{"formula": "calcium orthostannate (Ca2SnO4)", "sg": "Imma", "experimental value": "Ca2SnO4 (Pbam): volume = 13.02 Å³/atom (diffraction)", "xc": "PET-OMat-S (machine-learned potential)", "V/N [Å³ per atom]": 15.1}
{"formula": "orthorhombic LaGaO3", "sg": "Pnma", "experimental value": "volume = 11.74 Å³/atom (diffraction)", "xc": "r²SCAN+D4", "V/N [Å³ per atom]": 11.7}
{"formula": "Co7Ge", "sg": "Fm-3m", "xc": "MS-B86bl", "V/N [Å³ per atom]": 11.2}
{"formula": "LaInAl3", "sg": "I4mm", "xc": "PBEsol+D3(BJ)", "V/N [Å³ per atom]": 21.3}
{"formula": "Cd2ZnSe3", "sg": "Cc", "xc": "vdW-DF2", "V/N [Å³ per atom]": 29.9}
{"formula": "Au2Cu", "sg": "C2/m", "xc": "vdW-DF-C09", "remark": "doubtful: it relaxed to a cell whose proportions differ from the given one's by over 8%", "V/N [Å³ per atom]": 15.2}
{"formula": "BaSrTa4O12", "sg": "P2/m", "xc": "SOGGA", "V/N [Å³ per atom]": 13.4}
{"formula": "ScBi3Se6", "sg": "R3m", "xc": "r²SCAN+D3(BJ)", "V/N [Å³ per atom]": 27.8}
{"formula": "PSe2S3F", "sg": "P1", "xc": "BEEF-vdW", "remark": "doubtful: it relaxed to a cell whose proportions differ from the given one's by over 8%", "V/N [Å³ per atom]": 28.7}
{"formula": "La2PtCu", "sg": "Amm2", "xc": "PBEsol", "V/N [Å³ per atom]": 24.2}
{"formula": "YRu2GeSi", "sg": "I4mm", "case": "+3% biaxial strain in the (001) plane", "xc": "r2SCAN", "V/N [Å³ per atom]": 17.7}
{"formula": "silica (SiO2)", "sg": "I41/amd", "experimental value": "SiO2 (P3221): volume = 13.03 Å³/atom (diffraction)", "xc": "PBEsol", "V/N [Å³ per atom]": 8.7}